Q: What does r2SCAN give for BaMnWO₆ (P312, No. 149)?
A: The ΔEf is -2.55 eV atom⁻¹.

Q: What does HISS give for MgSnSe₂ (R3̄m, No. 166) (at 2 GPa)?
A: The atomic volume is 23.2 Å³/atom.

Task: estimate the r2SCAN result for IrNiCu4 (P4/mmm).
Answer: c-axis resistivity scaling figure of merit (ρ0λ) 17.19 10⁻¹⁶ Ω m²

Task: estimate the OFR2 result for MgNiO₂ (I4₁/amd, No. 141) (remark: not the ground state).
Answer: maximum atom-resolved spin moment 1.618 Bohr magnetons

Task: estimate the r2SCAN result for HfSnPtS₆ (P3m1, No. 156).
Answer: average electron effective mass 0.53 m_e

Q: What does PBEsol+DMFT give for C40 VSi₂ (P6₂22, No. 180)?
A: The largest screened d-shell local moment in the paramagnetic phase is 0.225 Bohr magnetons, the instantaneous d-shell moment (maximum over sites) is 1.831 Bohr magnetons and the quasiparticle mass enhancement 1/Z is 1.217.

In the lab, unstrained Pd3Sn (Pm-3m) shows a volume of 15.61 Å³/atom (diffraction).
Task: estimate the SG4 result for L12 Pd3Sn (Pm-3m) (-0.75% biaxial strain in the (111) plane).
Answer: atomic volume 15.5 Å³/atom

Task: estimate the PBEsol result for K2NiF4-type Ca₂SiO₄.
Answer: C33 313.3 GPa, C44 105.7 GPa, Poisson's ratio (Hill) 0.235, longitudinal sound velocity vl (polycrystalline) 8.935 km s⁻¹, transverse sound velocity vt of the polycrystalline aggregate 5.259 km s⁻¹ and elastic Debye temperature θD 791.9 K

Q: What does MGGAC give for CsZn₄P₂As (P4/mmm, No. 123) (on the lattice of CsCd4P2As)?
A: The N(E) within ~0.2 eV of EF is 0.108 states/eV per atom.

Q: What does r2SCAN give for IrCo4 (R-3m)?
A: The N(E) within ~0.2 eV of EF is 0.867 states/eV per atom, the spin polarisation of the electronic states near the Fermi level is -66.46 % and the maximum atom-resolved spin moment is 2.040 Bohr magnetons.

Task: estimate the r2SCAN0 result for CdInPS (R3m, No. 160).
Answer: calculated band-gap energy 2.55 eV

Q: What does PBEsol give for TaSb2 (I4/mmm) (on the lattice of HfSb2)?
A: The phonon-limited basal-plane resistivity at 300 K is 29.59 μΩ·cm, the c-axis ρe-ph at 300 K is 27.34 μΩ·cm, the electron-phonon coupling constant λ is 0.949 and the electron MFP at 300 K is 3.922 nm.

Q: What does rev-vdW-DF2 give for CsAuC₂ (P4/mmm, No. 123)?
A: The lowest q = 0 optical phonon frequency ν_opt (minus sign if imaginary) is 20.24 cm^-1.

Task: estimate the MACE-MPA-0 (machine-learned potential) result for Ca₄Pt₂FeNiN₂ (I4/mmm, No. 139) (-0.8% biaxial strain in the (001) plane).
Answer: atomic volume 17.3 Å³/atom

Q: What does OFR2 give for Sc3Pt2Au (P4/mmm)?
A: The N(E) within ~0.2 eV of EF is 0.589 states/eV per atom.

Task: estimate the SOGGA11 result for B₂PAs (P4̄m2, No. 115) (remark: doubtful).
Answer: static relative permittivity 10.2

Q: What does mBEEF give for Ta₃In (P4/mmm, No. 123) (+2.4% biaxial strain in the (100) plane, other dimensions held)?
A: The calculated band-gap energy is 0.00 eV.

Task: estimate the PET-MAD-S 1.6 (machine-learned potential) result for CuAlCl₄ (I4̄, No. 82).
Answer: ΔEf -1.40 eV atom⁻¹

Q: What does PBEsol give for Ti₅Pb (Cmmm, No. 65) (remark: without LO-TO splitting)?
A: The highest Γ-point phonon frequency is 276 cm^-1.

As measured, GeS2 (phase not stated) has a band gap of 3.4 eV.
Task: estimate the BEEF-vdW result for GeS₂ (P4₂/mnm, No. 136).
Answer: calculated band-gap energy 0.00 eV

Q: What does HSE06 give for ordered Ca₂NCl₀.₅I₀.₅ (R3̄m, No. 166) (+2.4% biaxial strain in the (11-20) plane)?
A: The calculated band-gap energy is 3.17 eV.

Task: estimate the DD-RSH-CAM result for CaCu₂S₂ (P3̄m1, No. 164).
Answer: calculated band-gap energy 2.93 eV

Q: What does MGGAC give for Hf₂Ti₂O (P4/mmm, No. 123) (-1% uniaxial strain along [110])?
A: The N(E) within ~0.2 eV of EF is 0.658 states/eV per atom.

Task: estimate the PBEsol result for MoTiCN (P2/m, No. 10).
Answer: N(E) within ~0.2 eV of EF 0.458 states/eV per atom, Voigt–Reuss–Hill shear modulus 190.2 GPa, VRH Young's modulus 477.5 GPa, Poisson's ratio (Hill) 0.255, longitudinal sound velocity vl (polycrystalline) 8.943 km s⁻¹ and transverse sound velocity vt of the polycrystalline aggregate 5.128 km s⁻¹

Q: What does PBEsol give for WTaSi₂ (P6̄m2, No. 187)?
A: The atomic volume is 15.2 Å³/atom.

Task: estimate the r2SCAN+D3(BJ)-ATM result for Li6NO5I (F-43m).
Answer: atomic volume 10.6 Å³/atom

Q: What does PBEsol give for ordered Ga₀.₅Al₀.₅N (Pmmn, No. 59) (at 4 GPa)?
A: The atomic volume is 8.7 Å³/atom.

Q: What does HSE06 give for ordered Cd₀.₆Zn₀.₄Se₀.₆S₀.₂Te₀.₂ (Cm, No. 8) (+2% uniaxial strain along [010]) (remark: without LO-TO splitting)?
A: The highest Γ-point phonon frequency is 294 cm^-1.

Q: What does PBEsol give for Fr₂TlInCl₆ (Fm3̄m, No. 225)?
A: The average electron effective mass is 0.36 m_e.

Q: What does PBEsol give for MgCdZnO3 (Imm2)?
A: The average electron effective mass is 0.18 m_e.

Q: What does r2SCAN0 give for CsOsF6 (R-3)?
A: The calculated band-gap energy is 5.03 eV.

Task: estimate the optPBE-vdW result for hexagonal InGaO3 (P63/mmc) (+1.6% biaxial strain in the (11-20) plane, other dimensions held).
Answer: strain energy 6.402 meV atom⁻¹ and mean biaxial stress (tension positive) 5.521 GPa